Simulation summary

Task: estimate the DFT (r2SCAN) result for ScTaNi4Ga2 (space group Amm2).
Answer: average volume per atom 13.8 Å3/atom

Task: estimate the r²SCAN+D3(BJ) result for USb2O6 (space group C2/m).
Answer: average volume per atom 14.8 Å3/atom
When USb2O6 (C2/m) is measured, the volume is 14.96 Å³/atom (diffraction).

Task: estimate the PET-MAD-S 1.6 (machine-learned potential) result for a neutral Si vacancy (site 3 of 6) in Sn2Si6C5Ge3 (space group Pm) (32-atom cell, from the pure elements).
Answer: E_form -1.33 eV

Task: estimate the DFT-PBEsol result for Sc substituting for Ca in 6R-CaSi2 (space group R-3m) (1 in 8).
Answer: substitution energy E_sub 0.20 eV

Q: What does DFT (LDA) give for MnFe2Ni3(101) (space group P4/mmm) (9.5-Å-thick slab)?
A: The DOS near EF (about ±0.2 eV) is 1.139 states/eV per atom, the degree of spin polarisation around EF is -19.66 % and the highest spin moment of any atom is 3.134 μB.

Q: What does hybrid DFT (HSE06) give for Mn at the Ti position in ramsdellite titanium dioxide (site fraction 1/16)?
A: The length of lattice vector a is 9.414 Å, the cell parameter along the b axis is 2.948 Å, the unit-cell parameter c is 4.874 Å, the average distance from the dopant site to its 6 nearest neighbors is 1.902 Å and the change in average atomic volume is -0.737 %.

Task: estimate the rVV10 result for P at the Se position (site 4 of 4) in Mo3ReSe8 (space group Imm2) (site fraction 1/16).
Answer: DOS near EF (about ±0.4 eV) 0.237 states/eV per atom

Task: estimate the DFT (LDA) result for Rh4NiZn(010) (space group C2/m) (7.9-Å-thick slab).
Answer: DOS near EF (about ±0.2 eV) 1.726 states/eV per atom